First-principles data

Compound, Space group, Method, Remark, V/N [Å^3/atom], measured
Cu₃TaSeS₃, R3m, PET-OMat-S+D3(BJ) (machine-learned potential), -, 20.1, -
CsKSe₃, Cm, PET-OMat-S+D3(BJ) (machine-learned potential), -, 33.7, -
MnCoB₂, Pmn2₁, SevenNet-0 (machine-learned potential), -, 8.0, -
ordered W₀.₅Mo₀.₅Te₂, Pmma, rev-vdW-DF2, -, 25.4, -
TiAl₄, Immm, EAM (force field), doubtful: it relaxed to a cell whose proportions differ from the given one's by over 8%, 16.5, -
Ti₂HfVO₈, Pm, DFT-PBE, -, 17.6, -
TiIrSi₂, Pmc2₁, DFT-PBE, -, 14.3, -
half-Heusler TaFeSb, F-43m, DFT-PBE, -, 17.6, -
Pb2TiSnO6, I4mm, vdW-DF, -, 15.6, -
α-tantalum metal, -, DFT-PBEsol, -, 17.7, volume 18.01 Å³/atom (diffraction)
TaWMo₂, Fm-3m, DFT-PBE, -, 16.3, -
Sr2OS, R-3m, DFT-PBEsol, -, 21.4, -
Ga₆P₃SbAs₂, Pm, DFT-r2SCAN, -, 22.4, -
ScLa₂FeO₆, R-3, DFT-PBEsol, not the ground state; doubtful, 12.5, -
Li₂Ag₅, C2/m, DFT-PBEsol, -, 16.0, -
CsBa₂, P6₃/mmc, MACE-MPA-0 (machine-learned potential), -, 79.9, -
Ni₃Al₄, C2/m, DFT-PBEsol, -, 14.0, -
Co₂Ir₇Ag₂Cu, Pm, SevenNet-l3i5 (machine-learned potential), -, 14.1, -
AuCuSn₂, P-3m1, SevenNet-0 (machine-learned potential), -, 21.3, -
MgZnGeSiO6, R3, DFT-PBE, -, 9.7, -
L12 PdAu₃, -, DFT-PBE, -, 17.2, -
GeSc₂Se₂S₂, Imm2, DFT-PBE, -, 22.5, -
Cu2InGaW4O16, C2, DFT-r2SCAN, -, 11.2, -
HfTa₃Se₈, Pmmm, DFT-PBEsol, -, 23.3, -
δ-tungsten mononitride, P-6m2, DFT-PBE, -, 10.4, volume 10.23 Å³/atom (diffraction)
SnSi2Ge3, Cmc21, PET-MAD-S 1.6 (machine-learned potential), -, 23.5, -
AlGaS₃, R3c, PET-OMat-S (machine-learned potential), -, 18.1, -
TiVO₄, Pc, PET-OMat-S (machine-learned potential), -, 10.6, -
Ga₄PAs₂Sb, Pm, GFN1-xTB (tight binding), -, 24.8, -
HgTe, F-43m, DFT-PBEsol, -, 34.6, volume 33.50 Å³/atom (diffraction)
In, I4/mmm, AM05, -, 25.9, volume 26.14 Å³/atom (diffraction)
Mg₂CdO₃, P-3m1, PET-OMat-S (machine-learned potential), -, 11.0, -